With DFT (PBEsol), we obtain for MoPt2 [Immm] (-1.5% uniaxial strain along [100]) (remark: without LO-TO splitting) a highest optical phonon frequency at Γ of 188 cm⁻¹. Calculations on RbTlPb₂Cl₆ [R3] with DFT-LDA yield a volume of 30.8 Å³/atom. In the lab, SnO2 (P42/mnm) shows a volume of 11.97 Å³/atom (diffraction). Calculations on SnO₂ [P4₂/nmc] with HSE06 hybrid DFT yield a volume of 11.4 Å³/atom. Calculations on HgZn₃SSe₃ [Cm] with HSE06 hybrid DFT yield a formation energy from the elements of -0.73 eV atom⁻¹.